First-principles data

Q: What does LDA give for AlMo [Cm]?
A: The calculated band gap Eg is 0.0 eV.

Task: estimate the M06-SX result for Br3CsPd [C2/m] ((100) biaxial strain, ε = +4.5%).
Answer: calculated Eg (direct) 3.166 eV

Q: What does PBEsol give for N4NbRuTi2 [P3m1]?
A: The density is 7.295 g/cm³, the ⟨dNN⟩ is 2.128 angstrom, the lattice constant a is 2.906 angstrom, the cell parameter along the c axis is 10.76 angstrom and the mean distance d_avg of the 6 nearest atoms from the Ti site is 2.131 angstrom.

Q: What does HSE06 give for Ge6MoSi2Ti2W [C2]?
A: The electronic density of states near the Fermi level (within about 0.4 eV) is 0.273 states/eV per atom, the modulus of rigidity (Hill average) is 110.1 GPa, the E_VRH is 268.2 GPa, the ω_max(Γ) of the simulation cell is 377.7 cm^-1, the ΔH_mix relative to WTiSiGe3 (C2) and MoTiSiGe3 (C2) is -0.187 meV atom⁻¹ and the Hill-averaged Poisson ratio is 0.217.

Q: What does r²SCAN give for CPbSi8 [R3m]?
A: The electronic density of states near the Fermi level (within about 0.2 eV) is 0.116 states/eV per atom.

Task: estimate the MACE-MPA-0 (machine-learned potential) result for Co2Gd2Mn [Immm] (remark: without LO-TO splitting).
Answer: top zone-centre optical mode 202 cm^-1

Q: What does r²SCAN+rVV10 give for SSnTe [C2/m] ((100) biaxial strain, ε = +1.6%)?
A: The lowest zone-centre optic mode frequency (negative when imaginary) is 60.33 cm^-1.

Q: What does PET-OMAD-S (machine-learned potential) give for GePbSi4 [P3m1] (remark: without LO-TO splitting)?
A: The top zone-centre optical mode is 471 cm^-1.

Task: estimate the PET-OMAD-S (machine-learned potential) result for Nb2O7Sr2 [C2/m] (remark: without LO-TO splitting).
Answer: top zone-centre optical mode 842 cm^-1
In the lab, Nb2O7Sr2 (Cmc21) shows a highest zone-centre phonon of 864.9 cm⁻¹ (300 K, Raman scattering).

Task: estimate the PBEsol+SOC result for BeTe2Zn [P3m1].
Answer: average electron effective mass 0.35 mₑ

Q: What does BLYP give for AgAlLi2 [F-43m]?
A: The electronic density of states near the Fermi level (within about 0.2 eV) is 0.344 states/eV per atom, the mean carrier speed at the Fermi energy is 9.576 10⁵ m/s, the directionally averaged bare plasma frequency is 7.261 eV and the bulk resistivity × MFP, directional mean is 9.324 10⁻¹⁶ Ω m².

Q: What does r²SCAN0 give for AlCl7Se [P1]?
A: The calculated band gap Eg is 5.0 eV.

Task: estimate the r²SCAN+D4+SOC result for La4S4TeSe [C2/m].
Answer: E_f -2.4 eV/atom

Task: estimate the SevenNet-0 (machine-learned potential) result for La2Rh [R-3m].
Answer: atomic volume 31 A^3/atom

Q: What does r²SCAN+D3(BJ) give for O2Te [Aea2]?
A: The density is 6.188 g/cm³, the ⟨dNN⟩ is 1.898 angstrom and the mean distance d_avg of the 2 nearest atoms from the Te site is 1.898 angstrom.
Experimentally, O2Te (paratellurite, P41212) has a density of 5.9 g/cm³ (single crystal, 293 K).

Q: What does r²SCAN give for Br2Cd3ClP [Pm]?
A: The atomic volume is 33 A^3/atom.

Q: What does r²SCAN give for Al3Ru2Ti [Amm2]?
A: The electronic density of states near the Fermi level (within about 0.4 eV) is 0.540 states/eV per atom, the ω_max(Γ) of the simulation cell is 409.1 cm^-1 and the ΔH_mix relative to RuAl2 (I4/mmm) and RuTi2 (I4/mmm) is 38.84 meV atom⁻¹.

Task: estimate the r²SCAN result for MgO3Si post-perovskite (+1% axial strain in the [010] direction).
Answer: atomic volume 8 A^3/atom
As measured, unstrained MgO3Si (Pbca) has a volume of 10.39 Å³/atom (diffraction).

Q: What does WC give for Al2GaN4Sc [P-42m]?
A: The reciprocal of the direction-averaged inverse hole effective mass is 2.980 mₑ.

Task: estimate the r²SCAN result for MgRu2Al3 [P4/mmm].
Answer: ρ0λ along c 29.17 10⁻¹⁶ Ω m²

Task: estimate the PBEsol result for ScVO4 [Cmcm].
Answer: lowest zone-centre optic mode frequency (negative when imaginary) 131.3 cm^-1, ε∞ (isotropic average) 4.482 and directionally averaged long-wavelength refractive index 2.117

Task: estimate the optB88-vdW result for VRuRhPt [Pmmm].
Answer: E_f -0.4 eV/atom

Task: estimate the PET-OMat-S (machine-learned potential) result for Ge2HgMgTe4 [P2/m] (with the lattice vectors of MgSn2HgTe4) (remark: without LO-TO splitting).
Answer: top zone-centre optical mode 164 cm^-1

Task: estimate the HSE06 result for C3NbTa4V [P3m1].
Answer: atomic volume 13 A^3/atom